First-principles data

| Crystal | Space group | Case | observed | Functional | Remark | Result |
|---|---|---|---|---|---|---|
| silicon monophosphide | - | As substitutional on P (As$_\text{P}$) (site 3 of 3) in a sheet, substituted fraction x = 1/18 | - | DFT (LDA) | doubtful | electron affinity χ 4.2 eV |
| ordered In$_{0.5}$Ga$_{0.5}$As$_{0.5}$Sb$_{0.5}$ | No. 156 | - | - | DFT-PBE | - | D(E) averaged from about 0.4 eV below to about 0.4 eV above E$_F$ 0.080 states/eV per atom |
| GaIn$_2$NSb$_2$ | No. 119 | - | - | DFT-PBEsol | - | volume per atom 25 A^3/atom |
| cadmium monoxide | No. 216 | - | CdO (NaCl structure, Fm-3m): Debye temperature = 255 K (diffraction, neutral-atom scattering factors, X-ray Debye-Waller factors) | DFT-PBE | - | polycrystalline longitudinal elastic wave velocity v$_l$ 4.313 km/s; polycrystalline shear wave velocity 1.694 km/s; Debye temperature derived from elastic moduli 222.0 K |
| Mg$_2$GeHfO$_6$ | No. 146 | neutral Ge vacancy (V$_\text{Ge}$), 40-atom host supercell, chemical potentials taken from the elemental phases | - | r²SCAN+rVV10 | doubtful: it includes the strain energy of another functional's geometry | defect formation energy 11.2 eV |
| Cd$_2$Pt | No. 225 | - | - | DFT-PBE | - | calculated energy band gap 0.0 eV |
| LiGe (001) | No. 141 | t$_{film}$ = 5.7 Å | - | DFT-PBE | doubtful | D(E) averaged from about 0.2 eV below to about 0.2 eV above E$_F$ 0.176 states/eV per atom |
| GaIn$_5$As$_3$P$_3$ | No. 6 | - | - | WC | doubtful: it includes the strain energy of another functional's geometry | formation energy from the elements -0.2 eV atom⁻¹ |
| MoTi$_3$Si$_2$C$_6$ (100) | No. 5 | t$_{film}$ = 9.7 Å | - | DFT-PBEsol | - | surface energy 1.6 J m⁻² |
| HfCo$_2$Si$_2$ | No. 139 | ε$_{biaxial}$ = -1.5%, strain plane (001) in the ordered-cell basis | - | DFT-PBE | - | D(E) averaged from about 0.4 eV below to about 0.4 eV above E$_F$ 0.535 states/eV per atom |
| CoNi2Si6 | C2/m | neutral Si-on-Co antisite, 36-atom cell | - | DFT-PBEsol | - | D(E) averaged from about 0.4 eV below to about 0.4 eV above E$_F$ 0.275 states/eV per atom |
| Ge$_2$Si$_3$C$_3$Sn$_2$ | No. 8 | neutral Li interstitial (Li$_\text{i}$), simulation box of 30 atoms | - | DFT-PBEsol | - | D(E) averaged from about 0.4 eV below to about 0.4 eV above E$_F$ 0.130 states/eV per atom |
| ordered W$_{0.5}$Mo$_{0.5}$N | No. 187 | - | - | DFT-r2SCAN | - | D(E) averaged from about 0.4 eV below to about 0.4 eV above E$_F$ 0.542 states/eV per atom |
| hafnium(IV) silicate (110) | No. 141 | t$_{film}$ = 4.7 Å | - | SevenNet-l3i5 (machine-learned potential) | - | surface energy 1.2 J m⁻² |
| wurtzite aluminum monophosphide (11-20) | - | t$_{film}$ = 15.5 Å | bulk AlP (F-43m): smallest direct gap = 3.6 eV (298 K) | DFT-HSE06 | - | calculated direct band gap 2.643 eV |
| ScGeSbTe$_4$ | No. 160 | neutral Sc antisite on the Sb site (Sc$_\text{Sb}$), 28-atom host supercell, chemical potentials taken from the elemental phases | - | DFT (LDA) | doubtful: it includes the strain energy of another functional's geometry | defect formation energy -2.6 eV |
| bcc indium metal | - | substitutional Ag atom (Ag$_\text{In}$), substituted fraction x = 1/32 | - | DFT-PBE | doubtful: it includes the strain energy of another functional's geometry | substitution energy 0.0 eV |
| 2H-tantalum disulphide | - | 2D sheet, 3L | TaS2 (P63/mmc): work function = 5.6 eV | DFT (LDA) | - | E$_{vac}$ − E$_F$ 6.2 eV |
| ordered Mg$_{0.8}$Zn$_{0.2}$O | No. 12 | - | - | rigid-ion Morse (force field) | - | bulk modulus K 172 GPa |
| Ti2GaAl | Pmmm | (110) surface, 9.3 Å film | - | DFT-PBE | - | D(E) averaged from about 0.2 eV below to about 0.2 eV above E$_F$ 1.134 states/eV per atom |
| diamond cubic elemental silicon | No. 227 | neutral interstitial Si (Si$_\text{i}$), 54-atom host supercell, chemical potentials taken from the elemental phases | - | SCC-DFTB (tight binding) | - | defect formation energy 6.7 eV |
| ordered Sn$_{0.5}$Ge$_{0.5}$PbSe$_2$ | No. 123 | - | - | MACE-MPA-0 (machine-learned potential) | - | volume per atom 28 A^3/atom |
| ordered W$_{0.75}$Mo$_{0.25}$STe | No. 6 | neutral S vacancy (V$_\text{S}$) (site 1 of 4), simulation box of 24 atoms | - | r²SCAN+D3(BJ) | - | avg. 1NN radial relaxation around the defect (+ outward, − inward) 0.101 Å; maximum displacement of a host atom from its unrelaxed position 0.171 Å |
| sodium metaantimonate | No. 227 | - | NaSbO3 (ilmenite, R-3): band gap = 3.6 eV | HSE06@PBE | - | calculated max. energy gap near E$_F$ 3.113 eV; calculated HOMO-LUMO gap 3.113 eV |